Calculated properties

Calculations on substitutional indium on the germanium site in Ca1 Ge3 Rh6 Sb1 (P6̄m2) (site fraction 1/9) with DFT-r2SCAN yield a density of states within about 0.4 eV of the Fermi level of 0.396 states/eV per atom. Calculations on a neutral Sc vacancy (next to 2 As, 3 Bi and 1 P) in Sc4PAsBi2 (P2/m) (32-atom cell) with mBEEF yield a density of states within about 0.4 eV of the Fermi level of 0.317 states/eV per atom. Calculations on substitutional barium on the strontium site in Fe1 N3 Sr3 (P6₃/m) (site fraction 1/12) with DFT-HSE06 yield a density of states within about 0.4 eV of the Fermi level of 0.149 states/eV per atom, a net spin moment of the cell of 0.007 μB and a largest spin moment on one atom of 2.040 μB. With DFT (LDA), we obtain for substitutional molybdenum on the aluminum site in aluminum diboride (P6/mmm) (site fraction 1/24) (remark: doubtful) a density of states within about 0.4 eV of the Fermi level of 0.127 states/eV per atom. Calculations on Sc6 Si7 W1 (C2/c) (two solute atoms far from each other) with HSE12s (remark: doubtful: the average over energy may be far from the value at the Fermi level itself, and can even change the other way) yield a density of states within about 0.4 eV of the Fermi level of 0.392 states/eV per atom. Calculations on substitutional tantalum on the zirconium site in Al3 Pd4 Zr1 (R3̄m) (site fraction 1/4) with DFT-PBEsol yield a density of states within about 0.4 eV of the Fermi level of 0.513 states/eV per atom. Calculations on substitutional tungsten on the zirconium site (site 1 of 3) in Si7 Zr10 (P3̄1m) (site fraction 1/30) with r2SCAN+rVV10 yield a density of states within about 0.4 eV of the Fermi level of 0.504 states/eV per atom. With DFT-r2SCAN, we obtain for a neutral yttrium antisite on the palladium site in Pd4 Y1 Zn8 (C2/m) (periodic cell with 26 atoms) a density of states within about 0.4 eV of the Fermi level of 0.408 states/eV per atom. With MS2, we obtain for Nb2MoRu (P4/mmm) a density of states within about 0.4 eV of the Fermi level of 0.503 states/eV per atom. Calculations on Fe1 P1 Ta1 (Pnma) with MS1 yield a density of states within about 0.4 eV of the Fermi level of 0.354 states/eV per atom. Calculations on Si substituting for V (12-fold site) in V5Se4 (I4/m) (20% Si) with WC yield a density of states within about 0.4 eV of the Fermi level of 0.699 states/eV per atom. Calculations on a neutral Ca vacancy (13-fold site) in Ca9In4N (P-1) (28-atom cell) with HISS yield a density of states within about 0.4 eV of the Fermi level of 0.474 states/eV per atom. Calculations on Co1 Rh1 Ta4 (P4/mcc) with DFT-r2SCAN yield a density of states within about 0.4 eV of the Fermi level of 0.804 states/eV per atom. With DFT-HSE06, we obtain for neutral boron at an interstitial site in Cu1 Pd1 Sn4 (Fmmm) (periodic cell with 24 atoms) a density of states within about 0.4 eV of the Fermi level of 0.342 states/eV per atom. Calculations on N substituting for O (site 5 of 7) in LaTi3O7 (P21/m) (1 in 28) with r2SCAN+D3(BJ) (remark: doubtful: a missing or small moment may come from starting with too little spin, or none) yield a density of states within about 0.4 eV of the Fermi level of 0.204 states/eV per atom. Calculations on Nb2GaC (R-3m) with DFT-PBEsol yield a density of states within about 0.4 eV of the Fermi level of 0.462 states/eV per atom. With r2SCAN+rVV10, we obtain for a neutral copper antisite on the iridium site in Cu3 Ir4 O12 (Im3̄) (periodic cell with 38 atoms) a density of states within about 0.4 eV of the Fermi level of 0.649 states/eV per atom. With rVV10, we obtain for N substituting for Se (site 3 of 5) in Hf3Ti2Se10 (P-3m1) (1 in 30) a density of states within about 0.4 eV of the Fermi level of 0.302 states/eV per atom. With r2SCAN+SOC, we obtain for Hf1 Mo2 N4 Nb1 (P3m1) a density of states within about 0.4 eV of the Fermi level of 0.490 states/eV per atom. Measurements on Co (P63/mmc) find an ordered moment of 1.71 μB (powder, for Co). Calculations on α-cobalt (P6₃/mmc) with DFT-r2SCAN yield a density of states within about 0.4 eV of the Fermi level of 0.813 states/eV per atom, a spin polarisation near the Fermi level of -68.16 % and a largest spin moment on one atom of 1.738 μB. With r2SCAN+rVV10, we obtain for Sc2Rh4Cu2B (I4/mmm) a density of states within about 0.4 eV of the Fermi level of 0.334 states/eV per atom. With DFT-r2SCAN, we obtain for Co1 Ga1 Mn2 (F4̄3m) (remark: doubtful: the average over energy may be far from the value at the Fermi level itself, and can even change the other way) a density of states within about 0.4 eV of the Fermi level of 0.420 states/eV per atom and a spin polarisation near the Fermi level of 5.04 %. With DFT-HSE06, we obtain for substitutional iridium on the hafnium site in dihafnium sulfide (P6₃/mmc) (site fraction 1/16) a density of states within about 0.4 eV of the Fermi level of 0.308 states/eV per atom. Calculations on substitutional aluminum on the gallium site in Ga1 Pd1 Zr2 (P4/mmm) (25% Al doping) with r2SCAN+SOC yield a density of states within about 0.4 eV of the Fermi level of 0.733 states/eV per atom. With DFT-r2SCAN, we obtain for a neutral Nb-on-W antisite in TaNb2WP4 (Pmm2) (32-atom cell) a density of states within about 0.4 eV of the Fermi level of 0.305 states/eV per atom. With HISS, we obtain for substitutional phosphorus on the carbon site (6-fold site) in Al8 C3 N4 (R3̄m) (site fraction 1/9) a density of states within about 0.4 eV of the Fermi level of 0.093 states/eV per atom. With DFT-HSE06, we obtain for Fe13Co2Ir (P4/mmm) a density of states within about 0.4 eV of the Fermi level of 0.404 states/eV per atom, a spin polarisation near the Fermi level of -46.64 %, a largest spin moment on one atom of 3.159 μB and an energy of mixing from Fe13Ir3 and Fe13Co3 in the P4/mmm structure of 2.291 meV/atom. With DFT-PBEsol, we obtain for Ag3 Cd1 (Pm3̄m) a density of states within about 0.4 eV of the Fermi level of 0.262 states/eV per atom. Calculations on a neutral magnesium vacancy (site 4 of 5) in Ca1 Hf1 Mg14 (P4/mmm) (periodic cell with 32 atoms) with HISS yield a density of states within about 0.4 eV of the Fermi level of 0.472 states/eV per atom. With HISS, we obtain for substitutional lanthanum on the yttrium site (10-fold site) in Ge6 Ni1 Y2 (Pm) (site fraction 1/8) a density of states within about 0.4 eV of the Fermi level of 0.200 states/eV per atom. Calculations on Zr4MoIn3 (P4/mmm) with DFT-HSE06 yield a density of states within about 0.4 eV of the Fermi level of 0.509 states/eV per atom. With HSE12s, we obtain for Al2 C3 Ti4 W1 (R3m) a density of states within about 0.4 eV of the Fermi level of 0.264 states/eV per atom.